Simulation summary

cadmium chromium oxide CdCrO2 (space group P21/m, monoclinic) | PBEsol (remark: doubtful) | lattice constant a 4.270 Å | cell length b 3.818 Å | c-axis lattice parameter 6.927 Å | cell angle beta (conventional cell) 93.71 degrees
indium gallium aluminum arsenide In2GaAl3As6 (space group Cm, monoclinic), +2% biaxial strain in the (010) plane, other dimensions held | SevenNet-l3i5 (machine-learned potential) | elastic strain energy 8.433 meV atom⁻¹ | average in-plane normal stress (+ tensile, − compressive) 2.540 GPa
B8N7P (space group Cm, monoclinic), -0.8% uniaxial strain along [100] | PBE | atomic volume 6.6 Å^3/atom
intermetallic CoNi2Al3 (space group P4/mmm, tetragonal) | r2SCAN+rVV10 | electronic density of states near the Fermi level (within about 0.2 eV) 0.441 states/eV per atom
α-Bi2SeO5 (space group Aem2), -1.5% biaxial strain in the (100) plane | rev-vdW-DF2 | atomic volume 15.8 Å^3/atom; vs measured: unstrained Bi2SeO5 (Aem2): volume = 15.91 Å³/atom (293 K, diffraction)
β-silicon nitride (space group P63/m, hexagonal), -0.8% biaxial strain in the (10-10) plane | r²SCAN | one-third of the trace of the high-frequency dielectric tensor 4.007; vs measured: unstrained Si3N4 (P63/m): electronic permittivity = 4
3R-MoS2 (space group R3m) | PBE | calculated energy gap 0.77 eV
B2 AlRu (space group Pm-3m), -1% uniaxial strain along [111] | LDA (remark: without LO-TO splitting) | ω_max(Γ) 337 1/cm
Zr3SnO8 (space group Pm-3m) | r2SCAN+D3(BJ) | enthalpy of formation -3.19 eV atom⁻¹
Hg7S5Se2 (space group I-4m2, tetragonal) | PET-MAD-S 1.6+D3(BJ) (machine-learned potential) | G_Hill 11.49 GPa | Hill-averaged Young's modulus 32.21 GPa | C11 75.76 GPa | C12 37.26 GPa | C13 50.69 GPa | C33 61.64 GPa
lithium niobium osmium oxide Li2NbOsO6 (space group R3, rhombohedral), +2.4% biaxial strain in the (0001) plane | SevenNet-0 (machine-learned potential) | atomic volume 11.0 Å^3/atom
titanium ruthenium oxide TiRuO4 (space group P-421m, tetragonal) | PBE | enthalpy of formation -1.97 eV atom⁻¹
zinc-blende AlP (space group F-43m) | GFN1-xTB (tight binding) | atomic volume 21.5 Å^3/atom
SnWO5 (space group Amm2) | r²SCAN | calculated energy gap 0.29 eV
nickel gallium arsenide Ni2GaAs (space group Pmn21, orthorhombic), +2% uniaxial strain along [010], other dimensions held | PBE | electronic density of states near the Fermi level (within about 0.2 eV) 0.397 states/eV per atom | elastic strain energy 2.894 meV atom⁻¹ | applied uniaxial stress (σ > 0 for tension) 3.481 GPa
TiNbC2 (space group R-3m) | PBEsol | atomic volume 10.5 Å^3/atom